- wurtzite-derived ZnSiN2: HSE06 theoretical band gap 4.94 eV
- ReP3 (Pnma), (001) surface, 10.3 Å film: PBE E_vac − E_F 4.85 eV
- HfSnPtSe6 (P3m1, no. 156), neutral Sn on the Se site (site 5 of 6), vs. pure elements, 36 atoms/cell: MACE-MPA-0+D3(BJ) (machine-learned potential) defect formation energy 0.98 eV
- AlN (F-43m), (110) surface, 6.2 Å film: PBE theoretical smallest direct gap 2.673 eV [experimental value: AlN (F-43m): smallest direct gap 5.93 eV (film, spectroscopic ellipsometry)]
- (110) D03 Fe3Ga surface (Fm-3m, no. 225), d_slab = 4.0 Å: PBEsol E_vac − E_F 4.66 eV
- Li2IrReO6 (R-3): HSE06@PBE theoretical smallest direct gap 1.467 eV
- 2H-WS2 (P63/mmc), sheet, 2 layers: r²SCAN+rVV10 ionization energy 5.52 eV [experimental value: WS2 (R3m): ionisation energy 5.74 eV (film, 1 layer)]
- ordered Sb2S0.5Se0.5Te2 (Pm, no. 6), free-standing 2D crystal, 2-layer stack: HSE06@PBE theoretical smallest direct gap 0.686 eV
- (11-20) Al4C2Si surface (R-3m, no. 166), d_slab = 7.1 Å: vdW-DF-cx (remark: doubtful: it includes the strain energy of another functional's geometry) surface energy 1.49 J m-2
- ordered In0.8Al0.2P0.6Sb0.2As0.2 (Pm, no. 6): PBE0 (remark: doubtful: it includes the strain energy of another functional's geometry) mixing enthalpy with respect to R3m In4AlP3As2 and R3m In4AlP3Sb2 3.819 meV/atom
- (11-20) alpha-LiAlO2 surface (R-3m, no. 166), d_slab = 8.5 Å: r2SCAN theoretical smallest direct gap 4.195 eV
- YAl2N3 (P-3m1, no. 164), neutral Y vacancy, vs. pure elements, 24 atoms/cell: PET-OMat-S (machine-learned potential) defect formation energy 6.06 eV
- ScGaBiAlO6 (R3, no. 146): MACE-MPA-0 (machine-learned potential) mean atomic volume 11.3 Å³/atom
- TlGaSeTe (R3m, no. 160), free-standing 2D crystal, 2-layer stack: PBE+D3(BJ) average DOS within approximately ±0.2 eV of the Fermi level 0.111 states/eV per atom
- (100) AlPb surface (C2/m, no. 12), d_slab = 21.1 Å: PBEsol average nearest-neighbor distance ⟨d_NN⟩ 2.967 Å, slab thickness d between the centres of the outermost atoms 18.77 Å, min. internuclear distance 2.774 Å
- (11-20) ordered Mg0.5Zn0.5O surface (R3m, no. 160), d_slab = 8.1 Å: PET-OMat-S+D3(BJ) (machine-learned potential) surface energy 1.45 J m-2
- (010) TaW surface (Cmme, no. 67), d_slab = 9.2 Å: PET-OMat-S (machine-learned potential) surface energy 2.74 J m-2
- (11-20) ordered ZnS0.4Se0.4Te0.2 surface (R3m, no. 160), d_slab = 4.0 Å: PBE average nearest-neighbor distance ⟨d_NN⟩ 2.342 Å, slab thickness d between the centres of the outermost atoms 2.941 Å, min. internuclear distance 2.267 Å
- MnFe (Pm-3m, no. 221): rSCAN magnetic moment per atom 1.71 μB/atom
- Cr3AlO4Cl4, sheet: HSE06 theoretical width of the largest electronic gap close to E_F 3.604 eV, theoretical ε(lowest unoccupied) − ε(highest occupied) 3.604 eV, highest spin moment of any atom 2.933 μB
- (10-10) NiAs-type CrSb surface, d_slab = 6.8 Å: SevenNet-l3i5 (machine-learned potential) surface energy 0.92 J m-2
- t-Se, substitutional As, 1/27 substitution: r²SCAN+D3(BJ) a-axis lattice constant 4.260 Å, c lattice constant 5.034 Å, mean dopant–neighbour distance over the 2 closest atoms 2.421 Å, relative change in mean atomic volume -3.171 %
- (010) ordered Sn0.5Ge0.5O2 surface (P21/c, no. 14), d_slab = 9.8 Å: PBEsol average nearest-neighbor distance ⟨d_NN⟩ 1.889 Å, slab thickness d between the centres of the outermost atoms 9.131 Å, min. internuclear distance 1.784 Å
- PtTe (R-3m), neutral Te interstitial, 28-atom cell, Pt-rich: PBEsol (remark: doubtful: it includes the strain energy of another functional's geometry) defect formation energy 2.08 eV